DFT-PBEsol run on EuFCl (P4/nmm), -1% uniaxial strain along [001] finished: V/N = 18.4 Å³ per atom
DFT-r2SCAN run on MnFe2PtNi4 (P4/mmm) finished: V/N = 12.0 Å³ per atom
DFT-r2SCAN run on CaMgAg2Al2 (P-3m1) finished: V/N = 20.9 Å³ per atom
DFT-r2SCAN run on ordered Zr0.5Ti0.5N (C2/m) finished: computed band-gap energy = 0.00 eV
DFT-r2SCAN run on Li3CuI4 (Amm2) finished: V/N = 31.2 Å³ per atom
r2SCAN+D3(BJ) run on C28H14S2 (P-1) (remark: doubtful: the cell isn't fully relaxed) finished: harmonic mean of the directional hole effective masses = 2.178 m0
PET-OMat-S (machine-learned potential) run on Ta2SnSe4 (Imm2) finished: formation energy = -0.68 eV/atom
r2SCAN+D3(BJ) run on C6H7FO3 (P1), external pressure of 1 GPa finished: V/N = 7.7 Å³ per atom; vs measured: C6H7FO3 (P1) at ambient pressure: volume = 8.39 Å³/atom (150 K, diffraction)
DFT-r2SCAN run on Ru8Si (I4/mmm), -1.2% [110] uniaxial strain finished: a = 7.986 Å, lattice parameter c = 3.788 Å, calculated density = 11.50 g/cc, average distance from each atom to its closest neighbor = 2.609 Å, shortest Ru–neighbor distance in the first coordination shell = 2.593 Å, maximum distance from Ru to its first-shell neighbors = 2.726 Å
DFT (LDA) run on InBi4Se7 (P-3m1), under biaxial strain of +2% in the (0001) plane, other dimensions fixed (remark: doubtful: the average over energy may be far from the value at the Fermi level itself, and can even change the other way) finished: N(E) within ~0.4 eV of EF = 0.249 states/eV per atom
DFT-r2SCAN run on Ti2InN (R-3m) finished: bulk elastic modulus = 145 GPa
r2SCAN+rVV10 run on ZnMn2TiO6 (R3), +1.5% biaxial strain in the (0001) plane, other dimensions held finished: highest spin moment of any atom = 4.181 μ_B, strain energy = 6.703 meV atom⁻¹, mean in-plane stress (negative in compression) = 6.905 GPa